DFT results

- As₁₆BIn₁₅ [I4̄3m]: HSEsol magnetic moment per atom 0.0 Bohr magnetons per atom
- GdSn3 [Pm-3m], (221) surface: r2SCAN meta-GGA surface energy γ 0.5 J/m^2
- AgCsHfSe₃ [P2₁/m]: DD-RSH-CAM with spin-orbit coupling calculated electronic band gap 1.7 eV
- Ag₂AlLaS₄ [I222]: HSE06 hybrid DFT volume per atom 22 Å³/atom
- Fe₅Nd₃O₁₂ [Ia3̄d]: r²SCAN+U (remark: 4f moments left out) maximum on-site magnetic moment 3.99 Bohr magnetons, saturation magnetization 0.23 T, energetic preference for ferromagnetism over the lowest-lying alternative ordering -193 meV per magnetic atom
- AcHf₁₅LaO₄₈Sr₁₅ [P1]: r²SCAN, from the elastic constants compressional wave speed in the polycrystal 6.06 km s⁻¹, vt (polycrystal) 3.42 km s⁻¹, θD from the elastic constants Cij 471 K
- AgBa₂O₆W [I4/m], neutral O vacancy, under oxygen-rich conditions: r2SCAN meta-GGA defect formation enthalpy ΔHf 0.9 eV
- BaS₂Zn [P3₁21]: r2SCAN meta-GGA ρ_calc 4.09 g/cm³, signed distance to the hull of all other phases (positive above) 52 meV per atom, cohesion energy 4.02 eV atom⁻¹
- Rb₂Sr₈Te₉ [R3̄m]: vdW-DF-cx ρ_calc 4.68 g/cm³, signed distance to the hull of all other phases (positive above) 53 meV per atom
- La2Y5Hf6N15 [Cm], (010) surface: r2SCAN meta-GGA surface energy γ 2.3 J/m^2
- Ba2BiInSeS4 [Cmc21]: r²SCAN+rVV10 B0 45 GPa
- C₄N₄S₃ [Pbcn], (021) surface plane: r²SCAN+rVV10 surface energy γ 0.2 J/m^2
- Ge₁₃La₃Sr₄ [Cmcm], (010) surface plane: r2SCAN meta-GGA work function φ 2.1 eV
- B₂Co₂ReW [Pmn2₁]: r2SCAN meta-GGA shear modulus of elasticity 199 GPa, E 504 GPa
- AgO₅SiTa [C2/c]: HSE06 hybrid DFT magnetic moment per atom 0.0 Bohr magnetons per atom
- Ca₄Cl₂Sb₂Se₃ [R3̄m]: optB86b-vdW formation enthalpy -1.8 eV atom⁻¹
- N₃Sc₂Ti [I4/mmm]: r2SCAN meta-GGA volume per atom 11 Å³/atom
- CsPaS₃ [Pm3̄m]: DD-r²SCANH with spin-orbit coupling excess of the smallest direct bandgap over the fundamental bandgap at the DD-r2SCANH level 0.00 eV
- HgIr₂S₅ [C2/m]: G0W0 with spin-orbit coupling calculated electronic band gap 0.8 eV
- BaS₃Si [Pnma], (001) surface plane: r2SCAN meta-GGA surface energy γ 0.3 J/m^2
- Ag₂₄BeF₄₈Sr₇ [Cm]: r2SCAN meta-GGA ρ_calc 5.21 g/cm³, signed distance to the hull of all other phases (positive above) 67 meV per atom, cohesion energy 3.64 eV atom⁻¹
- LiYF4 [I41/a]: r²SCAN+rVV10 shear modulus of elasticity 33 GPa, E 89 GPa; vs expt.: shear modulus = 32 GPa, Young's modulus = 75 GPa (tetragonal, single crystal, 300 K)
- CuRb₅Sb₂ [R3̄m], (101̄1) surface plane: r²SCAN+rVV10 ionization potential (semilocal DFT) 1.85 eV, electron affinity at the semilocal level 0.69 eV
- NaO₃P [C2/c]: r2SCAN meta-GGA formation enthalpy -2.4 eV atom⁻¹; vs expt.: NaO3P (phase not stated): formation enthalpy = -288.6 kcal/mol (298 K)
- Mg₃Pd₂Te₇ [P3̄m1], (0001) surface plane: r²SCAN+rVV10 work function φ 6.3 eV
- C15 Mg₂Nd: r2SCAN meta-GGA ρ_calc 3.92 g/cm³, signed distance to the hull of all other phases (positive above) 8 meV per atom, electronic density of states at the Fermi level N(EF) 0.94 per eV per atom
- ilmenite-type BiNaO₃: HSE06 hybrid DFT magnetic moment per atom 0.0 Bohr magnetons per atom
- Mo2Pd [I4/mmm], no spin: r2SCAN meta-GGA ρ_calc 10.74 g/cm³, cohesion energy 4.99 eV atom⁻¹, electronic density of states at the Fermi level N(EF) 0.876 per eV per atom
- InRhSc₂ [Fm3̄m], neutral In vacancy: r2SCAN meta-GGA M_tot(with vacancy) − M_tot(pristine) 0.00 Bohr magnetons
- BeF₂ [I4/mcm]: r²SCAN+rVV10 volume per atom 11 Å³/atom; vs expt.: BeF2 (P6222): volume = 12.43 Å³/atom (diffraction)
- AlLiO₄Si [Pc]: HSE06 hybrid DFT calculated electronic band gap 7.1 eV
- CN₂Ta₆ [P312], (202̄1) surface plane: DFT (PBEsol) surface energy γ 3.3 J/m^2